How well do first-principles methods describe hexagonal SrNiO3 (P63/mmc)?

Lattice constant a: expt.: 5.355 Å | calculated: HSE06 hybrid DFT 5.385 Å; r2SCAN meta-GGA 5.378 Å
Lattice constant c: expt.: 4.856 Å (powder X-ray diffraction); 4.86 Å | calculated: HSE06 hybrid DFT 4.733 Å; r2SCAN meta-GGA 4.735 Å